[PBEsol+D3(BJ)+U] Cd2Zn4SeTe5 (P3m1): computed lowest direct band-gap energy E_dir = 0.353 eV
[MS-PBEl] trigonal selenium, P = 6 GPa: computed band gap Eg = 0.38 eV [measured: Se (hexagonal selenium, P3121) at ambient pressure: band gap 1.8 eV (quoted experimental value)]